DFT results

Task: estimate the HSE06 hybrid DFT result for BSi₂As (I-42d).
Answer: a-axis length 5.071 Å, lattice parameter c 10.02 Å, ρ_calc 3.657 g cm⁻³, average nearest-neighbor distance 2.112 Å, shortest As–neighbor distance in the first coordination shell 2.383 Å and longest As bond length in the first coordination shell 2.383 Å

Q: What does DFT (PBEsol) give for TaTe (P-6m2)?
A: The DOS near EF (about ±0.4 eV) is 0.717 states/eV per atom and the highest zone-center phonon frequency of the computed cell is 206.4 cm^-1.

Task: estimate the r2SCAN+SOC result for Ti₃N₄ (titanium(IV) nitride) (Pnma) (remark: doubtful: it includes the strain energy of another functional's geometry).
Answer: enthalpy of formation -1.6 eV atom⁻¹

Q: What does DFT-LDA give for anatase titanium dioxide (I4₁/amd) (-1.6% biaxial strain in the (001) plane)?
A: The volume is 11 Å³/atom.
Measurements on unstrained TiO2 (I41/amd) find a volume of 11.17 Å³/atom (diffraction).

Task: estimate the DFT (PBEsol) result for Ge₂MnTe₄ (C2/m).
Answer: DOS near EF (about ±0.4 eV) 0.445 states/eV per atom, spin polarisation near the Fermi level 18.45 %, arithmetic mean of the Voigt and Reuss shear moduli 14.91 GPa, isotropic Young's modulus in the Voigt–Reuss–Hill (VRH) scheme 39.94 GPa, highest zone-center phonon frequency of the computed cell 211.0 cm^-1 and maximum site-projected spin moment 3.436 Bohr magnetons

Q: What does HSE06 hybrid DFT give for InSb₂O₄Br (P4/mmm)?
A: The optical absorption threshold at 10 per micron is 3.750 eV, the 589 nm reflectivity is 17.07 %, the optical constant n at 589 nm is 2.408, the extinction coefficient κ (λ = 589 nm) is 0.000, the optical constant n at 193 nm is 2.936 and the extinction coefficient κ (λ = 193 nm) is 2.000.

Q: What does HSE06 hybrid DFT give for Hf2Nb2CN3 (Cmmm) (remark: doubtful: it includes the strain energy of another functional's geometry)?
A: The enthalpy of formation is -1.3 eV atom⁻¹.

Q: What does LAK give for InGa3P2Bi2 (Pm) (remark: doubtful: it includes the strain energy of another functional's geometry)?
A: The enthalpy of formation is -0.1 eV atom⁻¹.

Q: What does DFT (PBEsol) give for GaNi₂Mg (P4/mmm)?
A: The volume is 13 Å³/atom.

Q: What does CHGNet 0.3.0 (machine-learned potential) give for CoCa₂O₃ (Immm)?
A: The lowest zone-center optical phonon frequency (negative if imaginary) is 98.85 cm^-1.

Q: What does N12 give for Al₃InSbAs₃ (P3m1) (-1.5% biaxial strain in the (10-10) plane)?
A: The theoretical bandgap is 0.5 eV.

Q: What does PET-OMat-S+D3(BJ) (machine-learned potential) give for GaInBP₃ (P3m1) (-1% uniaxial strain along [0001])?
A: The average lattice thermal conductivity at 300 K is 8.149 W/mK, the in-plane (⊥ c) lattice thermal conductivity at 300 K is 8.763 W/mK, the c-axis phonon thermal conductivity κph at T = 300 K is 6.920 W/mK and the isotropic average of the lattice thermal conductivity tensor at 300 K in the absence of isotopic disorder is 8.225 W/mK.

Q: What does AM05 give for RuNb₃ (Pm-3n)?
A: The volume is 17 Å³/atom.

Q: What does DFT (PBEsol) give for V₂ZrN (P4/nmm)?
A: The DOS near EF (about ±0.2 eV) is 0.835 states/eV per atom, the arithmetic mean of the Voigt and Reuss shear moduli is 72.62 GPa, the isotropic Young's modulus in the Voigt–Reuss–Hill (VRH) scheme is 196.2 GPa, the elastic constant C11 is 357.0 GPa, the elastic constant C12 is 198.2 GPa and the elastic constant C13 is 127.3 GPa.

Task: estimate the r2SCAN meta-GGA result for Cu₃CdPd₂ (P4/mmm).
Answer: volume 14 Å³/atom

Q: What does HSE06 hybrid DFT give for SnO2 (I-4)?
A: The theoretical min. direct gap is 4.179 eV.
As measured, SnO2 (P42/mnm) has a band gap of 3.54 eV.

Task: estimate the HSE06 hybrid DFT result for CaLaIrCu (Amm2).
Answer: bulk modulus B 62 GPa

Q: What does HSE06 hybrid DFT give for ZnCaOSe (P6₃mc) (on the lattice of CaZnOS)?
A: The theoretical bandgap is 3.5 eV.

Q: What does r2SCAN meta-GGA give for InScAg₂S₄ (I-4)?
A: The theoretical bandgap is 1.9 eV.

Q: What does r2SCAN0 give for Mg₂BaN₂ (P-3m1) (at 9 GPa)?
A: The theoretical min. direct gap is 3.111 eV.

Q: What does HSE06 hybrid DFT give for SnAlCuTe₄ (I-4)?
A: The lowest zone-center optical phonon frequency (negative if imaginary) is 53.42 cm^-1.

Q: What does M06-2X give for ordered Mg₀.₅Zn₀.₅O (P3m1) (+4.5% uniaxial strain along [0001])?
A: The theoretical bandgap is 6.7 eV.
As measured, Mg0.5Zn0.5O (alloy, P63mc) has a band gap of 4.5 eV (film).

Q: What does rVV10 give for KrCl₂ (krypton dichloride) (P4₂/mnm)?
A: The enthalpy of formation is -0.1 eV atom⁻¹.

Q: What does DFT-LDA give for Pb₂SnTa₃Se₆ (P-62m)?
A: The DOS near EF (about ±0.4 eV) is 0.429 states/eV per atom.

Q: What does HSE06+D3(BJ) give for Bi₂OSe₂ (C2/m)?
A: The theoretical min. direct gap is 1.344 eV, the arithmetic mean of the Voigt and Reuss shear moduli is 21.19 GPa, the isotropic Young's modulus in the Voigt–Reuss–Hill (VRH) scheme is 53.14 GPa and the ν (Hill average) is 0.254.

Q: What does HSE06 hybrid DFT give for AlCuW₂ (Pmmm) (on the lattice of Ti2CuAl)?
A: The theoretical bandgap is 0.0 eV.

Q: What does HSE06+D3 give for Al4Te3SeAt4 (P1) (at 1 GPa)?
A: The theoretical min. direct gap is 1.921 eV.

Q: What does r2SCAN meta-GGA give for Bi₂Fe (I4/mcm)?
A: The volume is 24 Å³/atom.

Task: estimate the rev-vdW-DF2 result for TiWSiGe₃ (Cm).
Answer: DOS near EF (about ±0.2 eV) 0.337 states/eV per atom

Task: estimate the r2SCAN meta-GGA result for InYKCsCl₆ (R3).
Answer: lowest zone-center optical phonon frequency (negative if imaginary) 34.01 cm^-1, mean electronic dielectric constant ε∞ 2.880, direction-averaged n(0) 1.697 and refractive index difference ne − no -0.028

Task: estimate the DFT (PBEsol) result for Rh₄Ti₂SiGe (Cmmm) (remark: without LO-TO splitting).
Answer: maximum zone-center phonon frequency (no LO-TO splitting) 359 cm^-1

Q: What does GW (G0W0 from r2SCAN) give for In₃Sc₄N₇ (R3m)?
A: The theoretical min. direct gap is 2.380 eV.